{"formula": "triclinic CuAg₃Cd₂Ge₂S₂Te₆", "sg": "P1, #1", "case": "at 4 GPa", "xc": "PBEsol", "remark": "doubtful: this method may have relaxed the cell to another structure than the given one", "mean atomic volume [Å^3/atom]": 25}
{"formula": "monoclinic Sb₇O₅F₁₁", "sg": "C2, #5", "xc": "PBEsol", "mean atomic volume [Å^3/atom]": 15}
{"formula": "tetragonal HfTi₃P₂", "sg": "I4mm, #107", "xc": "optB88-vdW", "mean atomic volume [Å^3/atom]": 16}
{"formula": "Cd6SSe2Te3", "sg": "Pmm2", "xc": "PBEsol", "mean atomic volume [Å^3/atom]": 30}
{"formula": "hexagonal SrAuAs", "sg": "P6₃/mmc, #194", "xc": "PET-OMAD-S (machine-learned potential)", "mean atomic volume [Å^3/atom]": 24}
{"formula": "tetragonal Rb₂ScAlF₄Cl₄", "sg": "I4/mmm, #139", "xc": "PET-MAD-S 1.6 (machine-learned potential)", "mean atomic volume [Å^3/atom]": 21}
{"formula": "tetragonal NiBiNO", "sg": "P4/nmm, #129", "xc": "r2SCAN", "mean atomic volume [Å^3/atom]": 13}
{"formula": "NbAl6", "sg": "C2/m", "case": "+0.8% uniaxial strain along [001]", "xc": "PET-OMat-S (machine-learned potential)", "mean atomic volume [Å^3/atom]": 17}
{"formula": "monoclinic TiAl₆", "sg": "C2/m, #12", "xc": "EAM (force field)", "mean atomic volume [Å^3/atom]": 17}
{"formula": "orthorhombic Ti₈Co₃Cu", "sg": "C222, #21", "xc": "PET-OMat-S (machine-learned potential)", "mean atomic volume [Å^3/atom]": 15}
{"formula": "orthorhombic CO₂", "sg": "Pnma, #62", "case": "at 4 GPa", "xc": "LDA", "mean atomic volume [Å^3/atom]": 10, "experiment": "CO2 (Pa-3) at ambient pressure: volume = 14.82 Å³/atom (150 K, diffraction)"}
{"formula": "orthorhombic WSn₂", "sg": "Fddd, #70", "xc": "SevenNet-0 (machine-learned potential)", "mean atomic volume [Å^3/atom]": 21}
{"formula": "monoclinic Zr₃Ti₅Si₈", "sg": "Pm, #6", "xc": "PBEsol", "mean atomic volume [Å^3/atom]": 16}
{"formula": "tetragonal Ba₂PtO₂F₂", "sg": "I4/mmm, #139", "xc": "r2SCAN", "mean atomic volume [Å^3/atom]": 17}
{"formula": "cubic Cu₄ZnCdO₈", "sg": "F-43m, #216", "xc": "r2SCAN", "mean atomic volume [Å^3/atom]": 11}
{"formula": "rhombohedral Pd₆BiAs", "sg": "R-3m, #166", "xc": "PBEsol", "mean atomic volume [Å^3/atom]": 16}